Task: estimate the HSEsol result for BeMg₂SeTe₂ [Imm2, orthorhombic] ((010) plane strained biaxially by +2.4%).
Answer: strong-absorption edge at α = 10 × 10⁴ cm⁻¹ 4.152 eV, reflectance at 589 nm 17.91 %, index of refraction n for 589 nm light 2.467, k (589 nm) 0.000, index of refraction n for 193 nm light 2.142 and k (193 nm) 2.439

Task: estimate the DD-RSH-CAM result for β-lead(II) oxide (under uniaxial strain of +2% in the [010] direction).
Answer: strong-absorption edge at α = 10 × 10⁴ cm⁻¹ 3.853 eV, reflectance at 589 nm 18.14 %, index of refraction n for 589 nm light 2.484, k (589 nm) 0.000, index of refraction n for 193 nm light 2.006 and k (193 nm) 1.721
In experiments on unstrained PbO (massicot, Pbcm), the refractive index is 2.61 (at 589 nm).

Q: What does r2SCAN give for In₃Al₅PAs₇ [Pm, monoclinic]?
A: The strong-absorption edge at α = 10 × 10⁴ cm⁻¹ is 2.610 eV, the reflectance at 589 nm is 31.41 %, the index of refraction n for 589 nm light is 3.543, the k (589 nm) is 0.153, the index of refraction n for 193 nm light is 1.393 and the k (193 nm) is 2.587.

Task: estimate the DD-PBE0 result for Ti₄Rh₄Bi₃As [P-43m, cubic].
Answer: strong-absorption edge at α = 10 × 10⁴ cm⁻¹ 1.778 eV, reflectance at 589 nm 58.76 %, index of refraction n for 589 nm light 6.561, k (589 nm) 2.542, index of refraction n for 193 nm light 1.179 and k (193 nm) 2.428

Q: What does r2SCANh give for SNF [P-42₁c, tetragonal] (external pressure of 1 GPa)?
A: The strong-absorption edge at α = 10 × 10⁴ cm⁻¹ is 5.346 eV, the reflectance at 589 nm is 9.812 %, the index of refraction n for 589 nm light is 1.912, the k (589 nm) is 0.000, the index of refraction n for 193 nm light is 2.062 and the k (193 nm) is 1.028.

Q: What does PBEsol give for RbKCdO₂ [I4mm, tetragonal] (under biaxial strain of +3% in the (001) plane, other dimensions fixed)?
A: The strong-absorption edge at α = 10 × 10⁴ cm⁻¹ is 2.951 eV, the reflectance at 589 nm is 13.25 %, the index of refraction n for 589 nm light is 2.144, the k (589 nm) is 0.011, the index of refraction n for 193 nm light is 1.463 and the k (193 nm) is 0.723.

Q: What does rev-vdW-DF2 give for Al₂SeSCl₂ [Pm, monoclinic] (ε = +2.4% along [010], all other strain components zero)?
A: The strong-absorption edge at α = 10 × 10⁴ cm⁻¹ is 4.126 eV, the reflectance at 589 nm is 14.39 %, the index of refraction n for 589 nm light is 2.222, the k (589 nm) is 0.000, the index of refraction n for 193 nm light is 1.855 and the k (193 nm) is 1.440.

Q: What does HSE06+D3(BJ) give for HfSn₄S₄Se₆ [P3m1, trigonal]?
A: The strong-absorption edge at α = 10 × 10⁴ cm⁻¹ is 2.499 eV, the reflectance at 589 nm is 28.99 %, the index of refraction n for 589 nm light is 3.329, the k (589 nm) is 0.108, the index of refraction n for 193 nm light is 2.628 and the k (193 nm) is 2.324.

Q: What does r2SCAN give for SiGe [P-4m2, tetragonal] (under biaxial strain of +1.5% in the (100) plane, other dimensions fixed)?
A: The strong-absorption edge at α = 10 × 10⁴ cm⁻¹ is 2.074 eV, the reflectance at 589 nm is 44.23 %, the index of refraction n for 589 nm light is 4.909, the k (589 nm) is 0.541, the index of refraction n for 193 nm light is 0.918 and the k (193 nm) is 2.712.

Q: What does RS-DDH give for strontium stannate [Imma, orthorhombic] ((100) plane strained biaxially by +2%)?
A: The strong-absorption edge at α = 10 × 10⁴ cm⁻¹ is 4.560 eV, the reflectance at 589 nm is 9.800 %, the index of refraction n for 589 nm light is 1.911, the k (589 nm) is 0.000, the index of refraction n for 193 nm light is 2.064 and the k (193 nm) is 0.291.

Q: What does HSE03 give for chalcopyrite silver aluminum selenide (under uniaxial strain of +0.5% in the [001] direction)?
A: The strong-absorption edge at α = 10 × 10⁴ cm⁻¹ is 3.581 eV, the reflectance at 589 nm is 20.58 %, the index of refraction n for 589 nm light is 2.660, the k (589 nm) is 0.012, the index of refraction n for 193 nm light is 2.373 and the k (193 nm) is 1.470.
As measured, unstrained AgAlSe2 (chalcopyrite, I-42d) has a refractive index of 2.47.

Task: estimate the LAK result for Cs₂KSbF₆ [Fm-3m, cubic].
Answer: strong-absorption edge at α = 10 × 10⁴ cm⁻¹ 4.661 eV, reflectance at 589 nm 5.924 %, index of refraction n for 589 nm light 1.643, k (589 nm) 0.000, index of refraction n for 193 nm light 1.488 and k (193 nm) 0.007

Q: What does PBEsol give for Al₃InP₄S₁₂Se₄ [P1, triclinic]?
A: The strong-absorption edge at α = 10 × 10⁴ cm⁻¹ is 2.881 eV, the reflectance at 589 nm is 24.05 %, the index of refraction n for 589 nm light is 2.925, the k (589 nm) is 0.003, the index of refraction n for 193 nm light is 1.957 and the k (193 nm) is 1.813.

Q: What does r2SCAN give for CuNbO₃ [P2₁/c, monoclinic] ((001) plane strained biaxially by +1%)?
A: The strong-absorption edge at α = 10 × 10⁴ cm⁻¹ is 1.543 eV, the reflectance at 589 nm is 34.13 %, the index of refraction n for 589 nm light is 3.084, the k (589 nm) is 1.432, the index of refraction n for 193 nm light is 1.994 and the k (193 nm) is 1.458.

Q: What does mBJ give for double perovskite Ba2YSbO6 [Fm-3m]?
A: The strong-absorption edge at α = 10 × 10⁴ cm⁻¹ is 6.218 eV, the reflectance at 589 nm is 9.884 %, the index of refraction n for 589 nm light is 1.917, the k (589 nm) is 0.000, the index of refraction n for 193 nm light is 2.714 and the k (193 nm) is 0.290.

Task: estimate the PBEsol result for thortveitite-type magnesium pyroarsenate (under uniaxial strain of +2% in the [010] direction).
Answer: strong-absorption edge at α = 10 × 10⁴ cm⁻¹ 4.463 eV, reflectance at 589 nm 9.793 %, index of refraction n for 589 nm light 1.911, k (589 nm) 0.000, index of refraction n for 193 nm light 1.956 and k (193 nm) 0.427

Task: estimate the r2SCAN result for copper zinc germanium sulfide [Ama2, orthorhombic] (under biaxial strain of -3% in the (001) plane, other dimensions fixed).
Answer: strong-absorption edge at α = 10 × 10⁴ cm⁻¹ 1.910 eV, reflectance at 589 nm 27.16 %, index of refraction n for 589 nm light 3.086, k (589 nm) 0.502, index of refraction n for 193 nm light 2.697 and k (193 nm) 1.547
As measured, unstrained Cu2ZnGeS4 (I-4) has a refractive index of 2.65 (at 886 nm, variable-angle spectroscopic ellipsometry).

Q: What does LAK give for GeTiO₃ [P4mm, tetragonal]?
A: The strong-absorption edge at α = 10 × 10⁴ cm⁻¹ is 3.290 eV, the reflectance at 589 nm is 18.01 %, the index of refraction n for 589 nm light is 2.474, the k (589 nm) is 0.000, the index of refraction n for 193 nm light is 2.678 and the k (193 nm) is 1.402.

Task: estimate the r2SCAN+D3(BJ) result for P₄Se₂S₃ [C2/c, monoclinic] (lattice fixed to that of As₄Se₂S₃).
Answer: strong-absorption edge at α = 10 × 10⁴ cm⁻¹ 1.599 eV, reflectance at 589 nm 27.56 %, index of refraction n for 589 nm light 3.038, index of refraction n for 193 nm light 2.039 and k (193 nm) 1.412

Q: What does mTASK give for molybdenum diselenide [P-6m2, hexagonal]?
A: The strong-absorption edge at α = 10 × 10⁴ cm⁻¹ is 1.890 eV, the reflectance at 589 nm is 35.12 %, the index of refraction n for 589 nm light is 3.802, the k (589 nm) is 0.618, the index of refraction n for 193 nm light is 1.754 and the k (193 nm) is 2.222.
Experimentally, MoSe2 (P63/mmc) has a refractive index of 4.22.

Task: estimate the HSE06 result for Y2ZnSnO6 [C2/m] (at 7.5 GPa).
Answer: strong-absorption edge at α = 10 × 10⁴ cm⁻¹ 6.344 eV, reflectance at 589 nm 10.67 %, index of refraction n for 589 nm light 1.970, k (589 nm) 0.000, index of refraction n for 193 nm light 2.552 and k (193 nm) 0.178

Task: estimate the HSEsol result for Ca₂SiSe₄ [Cmmm, orthorhombic].
Answer: strong-absorption edge at α = 10 × 10⁴ cm⁻¹ 2.966 eV, reflectance at 589 nm 20.05 %, index of refraction n for 589 nm light 2.609, k (589 nm) 0.167, index of refraction n for 193 nm light 2.256 and k (193 nm) 2.118

Q: What does B3PW91 give for K2HfHF5 [Amm2] (at 8 GPa)?
A: The strong-absorption edge at α = 10 × 10⁴ cm⁻¹ is 7.471 eV, the reflectance at 589 nm is 5.208 %, the index of refraction n for 589 nm light is 1.591, the k (589 nm) is 0.000, the index of refraction n for 193 nm light is 1.766 and the k (193 nm) is 0.000.

Task: estimate the PBEsol result for Mg₄ZnHgAs₄ [P3m1, trigonal] (ε = -4.5% along [0001], all other strain components zero).
Answer: strong-absorption edge at α = 10 × 10⁴ cm⁻¹ 1.385 eV, reflectance at 589 nm 44.26 %, index of refraction n for 589 nm light 4.587, k (589 nm) 1.305, index of refraction n for 193 nm light 0.915 and k (193 nm) 2.490